DFT results

According to LDA, orthorhombic Zr3Ag3In2 (Pmm2, #25) (remark: doubtful: it includes the strain energy of another functional's geometry) has a formation energy of -0.1 eV/atom. According to PW91, rhombohedral MoNbN2 (R-3m, #166) (remark: doubtful: it includes the strain energy of another functional's geometry) has a formation energy of -0.5 eV/atom. According to r2SCAN, rhombohedral SrSc2NbO6 (R32, #155) (remark: doubtful: it includes the strain energy of another functional's geometry) has a formation energy of -3.1 eV/atom. According to SevenNet-l3i5 (machine-learned potential), 2H-CuInO2 (P63/mmc) has a formation energy of -1.1 eV/atom. At the LDA level, Mo3SnS8 (P-6m2) (remark: doubtful: it includes the strain energy of another functional's geometry) shows a formation energy of -0.8 eV/atom. At the rev-vdW-DF2 level, monoclinic W3MoS2Te6 (Pm, #6) shows a formation energy of -0.3 eV/atom. At the PBE+U level, orthorhombic EuSrNb4O12 (Amm2, #38) shows a formation energy of -3.2 eV/atom. At the r2SCAN+D4 level, tetragonal KNa2AgO2 (I4mm, #107) shows a formation energy of -1.1 eV/atom. According to PBE, rhombohedral ZnCdGe2O6 (R3, #146) has a formation energy of -1.5 eV/atom. According to PBE, BaSc2SnO6 (R32) has a formation energy of -2.6 eV/atom. According to revPBE, tetragonal Pb5STe4 (I4/mmm, #139) (remark: doubtful: it includes the strain energy of another functional's geometry) has a formation energy of -0.5 eV/atom. According to optB86b-vdW, HfTaSi4 (F222) has a formation energy of -0.5 eV/atom. At the r2SCAN+D3(BJ) level, triclinic Hf3Se2S4 (P-1, #2) shows a formation energy of -1.8 eV/atom. According to PBE, rhombohedral MnCoNi6 (R-3m, #166) (remark: doubtful: it includes the strain energy of another functional's geometry) has a formation energy of 0.1 eV/atom. According to r2SCAN+rVV10, rhombohedral cadmium(II) iodide (R-3m, #166) has a formation energy of -1.0 eV/atom. Experimentally, CdI2 (hexagonal) has a formation enthalpy of -203.3 kJ/mol (298 K). At the PBE level, InGaAs2 (R-3m) shows a formation energy of 0.0 eV/atom. According to PBEsol, trigonal Mo2RhPt (P3m1, #156) has a formation energy of 0.0 eV/atom. According to PBE, monoclinic platinum diarsenide (C2/c, #15) has a formation energy of -0.3 eV/atom. Experiment gives PtAs2 (Pa-3) a formation enthalpy of -175.7 kJ/mol, or -0.6071 eV/atom (powder, 298 K, torsion effusion decomposition pressures). At the PBE level, CaGeCS (Pmm2) shows a formation energy of -0.1 eV/atom. According to LDA, beta-In2Se3 (R-3m) has a formation energy of -0.5 eV/atom. As measured, In2Se3 (phase not stated) has a formation enthalpy of -82 kcal/mol (298 K). According to PBEsol, rhombohedral Li4Ag2ZnGa (R3m, #160) has a formation energy of -0.3 eV/atom. At the SevenNet-l3i5 (machine-learned potential) level, tetragonal CoCuAl2 (P4/mmm, #123) (remark: doubtful: it relaxed to a cell whose proportions differ from the given one's by over 8%) shows a formation energy of -0.5 eV/atom. According to PET-MAD-S 1.6 (machine-learned potential), tetragonal CaLa4HgSe8 (I-4, #82) has a formation energy of -2.0 eV/atom. At the PBE+U level, triclinic FeCrF5 (P-1, #2) shows a formation energy of -2.8 eV/atom. At the r2SCAN+rVV10 level, rhombohedral SnZnO2 (R3m, #160) (remark: doubtful: it includes the strain energy of another functional's geometry) shows a formation energy of -1.3 eV/atom. At the PBE level, Hf4CoP (P4/mcc) shows a formation energy of -0.6 eV/atom. At the WC level, CoSi (P4/mmm) (remark: doubtful: it includes the strain energy of another functional's geometry) shows a formation energy of -0.5 eV/atom. As measured, CoSi (P213) has a formation enthalpy of -100.42 kJ/mol. At the PBE level, hexagonal Li6CSe (P-6m2, #187) (remark: doubtful: it includes the strain energy of another functional's geometry) shows a formation energy of -0.3 eV/atom. According to PW91, tetragonal KSrI3 (P4/mbm, #127) has a formation energy of -1.9 eV/atom. According to PBE+D3(BJ), In2GaNAs2 (P3m1) (remark: doubtful: it includes the strain energy of another functional's geometry) has a formation energy of 0.0 eV/atom. According to r2SCAN, aluminium arsenide has a formation energy of -0.6 eV/atom. When it is measured, the formation enthalpy is -116.3 kJ/mol (zincblende, 300 K). According to PBE+U, orthorhombic EuDy2O4 (Pnma, #62) has a formation energy of -3.7 eV/atom.